| formula | symmetry | system | experiment | functional | remark | result |
|---|---|---|---|---|---|---|
| Mg2AgAu4 | I4/mmm | - | - | PBEsol | - | cell volume per atom 18.4 Å³ per atom |
| GaAlSc6N2 | Fm-3m | - | - | PBEsol | - | DOS within ~0.2 eV of EF 0.458 states/eV per atom |
| MoBr6 | R-3 | P = 4 GPa | - | r2SCAN+rVV10 | doubtful: the gap is so narrow that the bands may be crossed or inverted | calculated band gap 0.11 eV |
| chlorargyrite (AgCl) | - | - | bulk modulus 44.5 GPa (single crystal, 260 K, from single-crystal elastic constants) | AFQMC | - | bulk modulus B0 56 GPa |
| CdAgLiSiSe3Te | P1 | - | - | PBEsol | - | harmonic mean of the directional hole effective masses 0.821 mₑ; shear modulus (VRH average) 14.78 GPa; VRH Young's modulus 39.65 GPa; Poisson's ratio νH in the Hill approximation 0.342; longitudinal sound speed in the polycrystalline material 3.486 km/s |
| InCuMg2Se4 | I-42m | - | - | r²SCAN | - | electron band mass 0.15 mₑ |
| MoZrSe4 | P-6m2 | - | - | r2SCAN+rVV10 | - | minimum optical phonon frequency ω_min at the Γ point (imaginary modes negative) 20.31 cm-1 |
| NbGe2 | I4/mmm | - | - | mBEEF | - | cell volume per atom 15.9 Å³ per atom |
| full-Heusler InNi2Zr | - | - | - | HSE06 | - | DOS within ~0.2 eV of EF 0.584 states/eV per atom; average Fermi velocity 4.400 10⁵ m/s |
| stannite-type GaZn2CuSe4 | - | - | - | GW (G0W0@r2SCAN) | - | calculated band gap 1.53 eV |
| Mg3CdS4 | P-43m | - | - | r2SCAN+D4 | - | cell volume per atom 23.1 Å³ per atom |
| CuMgP | F-43m | - | - | MACE-MPA-0+D3(BJ) (machine-learned potential) | - | minimum optical phonon frequency ω_min at the Γ point (imaginary modes negative) 181.0 cm-1 |
| NbLi3Se2Te2 | Cmm2 | - | - | r²SCAN | doubtful: two programs disagree under PBEsol | cell volume per atom 33.4 Å³ per atom |
| In5N4P | R3m | -2.25% [0001] uniaxial strain | - | HSE06 | - | cell volume per atom 17.0 Å³ per atom |
| Ag3CuTi2 | P-6m2 | - | - | HSE03 | - | calculated band gap 0.00 eV |
| MoTi5N6 | P-62m | - | - | r²SCAN | - | cell volume per atom 9.7 Å³ per atom |
| TiHfCN | I-4m2 | - | - | WC | - | cell volume per atom 10.9 Å³ per atom |
| In3Na3SeS5 | P31m | P = 1.5 GPa | - | PBEsol | without LO-TO splitting | highest-frequency Γ mode without LO–TO splitting 282 cm-1 |
| ZrSiSe | P4/nmm | - | volume 18.30 Å³/atom (diffraction) | PBEsol | - | cell volume per atom 18.1 Å³ per atom |
| Ga5PAs3Sb | R3m | - | - | PBEsol | without LO-TO splitting | highest-frequency Γ mode without LO–TO splitting 348 cm-1 |
| HfIn2ZnO6 | R3 | - | - | rMS-RPBEl | - | formation energy -1.89 eV/atom |
| Mg3CaSb2N6 | P1 | - | - | r²SCAN | without LO-TO splitting | highest-frequency Γ mode without LO–TO splitting 773 cm-1 |
| NbTi | Fd-3m | - | Ti0.5Nb0.5 (alloy, β, Im-3m): Young's modulus 85 GPa (polycrystal, annealed 800 °C, water quenched) | PET-OMAD-S (machine-learned potential) | - | shear modulus (VRH average) 11.05 GPa; VRH Young's modulus 32.17 GPa; second-order elastic constant C11 140.0 GPa; second-order elastic constant C12 111.3 GPa; second-order elastic constant C44 9.26 GPa; Poisson's ratio νH in the Hill approximation 0.456 |
| MgScIrSi | F-43m | - | - | r²SCAN | - | formation energy -0.65 eV/atom |